Q: What does r²SCAN give for the (20-1) surface of Cu3AsSe3S (space group Cm) (ending in AsSe2 over Cu and, on the other side, ending in Cu2SeS over Cu)?
A: The mean surface energy is 0.31 J/m² and the mean tensile surface stress averaged over directions is 0.5 N/m.

Task: estimate the r²SCAN result for the (101̄) face of monoclinic MgN₆Sc₅ (space group C2/m, No. 12) (MgN6Sc5-terminated, with MgN6Sc5 beneath).
Answer: outer atoms move out from slab middle (N) -0.02 Å, outer atoms move out from slab middle (Sc) -0.05 Å and outer atoms move out from slab middle (Mg) -0.10 Å

Q: What does r²SCAN give for the (0001) face of rhombohedral CoGa₄ (space group R3̄m, No. 166) (Ga-terminated, with Ga and Co beneath)?
A: The tensile surface stress averaged over directions is -0.3 N/m.

Task: estimate the r²SCAN result for the (100) face of cubic Ga₃RuY (space group Pm3̄m, No. 221) (terminated by 4 Ga, with YRu₂ beneath).
Answer: work function 3.92 eV

Q: What does HSE give for a Cu dopant on a Nb site in trigonal LiNbO₃ (remark: further charges may be stable)?
A: The transition level above valence band (+4/+3) is 0.94 eV, the transition level below conduction band (+4/+3) is 4.18 eV, the transition level above valence band (+3/+2) is 0.97 eV, the transition level below conduction band (+3/+2) is 4.16 eV, the transition level above valence band (+2/+1) is 1.07 eV and the transition level below conduction band (+2/+1) is 4.06 eV.

Q: What does r2SCAN+rVV10 give for monoclinic AsSn (space group C2/m, No. 12)?
A: The exfoliation energy is 22.3 meV/Å², the exfoliation energy is 91 meV/atom and the layer ionisation energy is 5.37 eV.

Task: estimate the r²SCAN result for the (001) face of triclinic O₇Sr₂V₂ (space group P1̄, No. 2) (O-terminated, with O and SrO beneath).
Answer: filled surface states above valence top 0.33 eV and tensile surface stress averaged over directions 0.5 N/m

Q: What does r²SCAN give for the (100) face of orthorhombic B₂Li₂Na₂O₅ (space group Cmcm, No. 63) (B2Li2Na2O5-terminated, with B2Li2Na2O5 beneath)?
A: The outer atoms move out from slab middle (Na) is -0.23 Å, the outer atoms move out from slab middle (Li) is -0.01 Å and the outer atoms move out from slab middle (B) is 0.13 Å.

Task: estimate the r2SCAN with HSE06 band edges result for a Li dopant on a Sr site in rhombohedral InO₆RhSr₃ (space group R3̄c, No. 167) (in the growth that favours it most) (remark: further charges may be stable).
Answer: formation energy with Fermi level in mid gap 0.55 eV

Q: What does r2SCAN with HSE06 band edges give for a Se dopant on a Sb site in half-Heusler PtSbTb (remark: further charges may be stable; 4f levels left out)?
A: The transition level above valence band (+1/0) is 0.81 eV and the transition level below conduction band (+1/0) is 0.00 eV.

Task: estimate the r2SCAN+rVV10 with HSE06 band edges result for a H interstitial defect in tetragonal CuIn₃P₂Te₂ (space group P4̄m2, No. 115) (in the growth that favours it most).
Answer: formation energy with Fermi level at valence band top (charge +1) 1.31 eV and formation energy with Fermi level at valence band top (charge -1) 2.32 eV

Task: estimate the r2SCAN+U result for O₂V(A) (space group P4/ncc, No. 130).
Answer: volume 11.4 Å³ per atom
In the lab, VO2 (P21/c) shows a volume of 9.84 Å³/atom (diffraction).

Q: What does HSE give for the (100) face of monoclinic C₂H₂F₃KO₄S (space group P2₁/c, No. 14) (F-terminated, with F and H beneath, from the bulk band edges)?
A: The electron affinity is 0.29 eV.

Q: What does r2SCAN+rVV10 give for a random solid solution of Pt₀.₁₅Mo₀.₈₅S₂ (space group R3m, No. 160)?
A: The formation energy is -0.78 eV per atom.

Q: What does r²SCAN give for the (112) face of tetragonal La₂MgPt₄Si₃ (space group P4̄m2, No. 115) (PtSi-terminated, with La₂MgPt₂Si beneath)?
A: The surface energy is 1.10 J/m².

Q: What does r2SCAN+rVV10 give for the (10-1) surface of Cs6GaSb3 (space group P21/m) (ending in Cs over Cs and Ga)?
A: The surface energy is 0.35 J/m².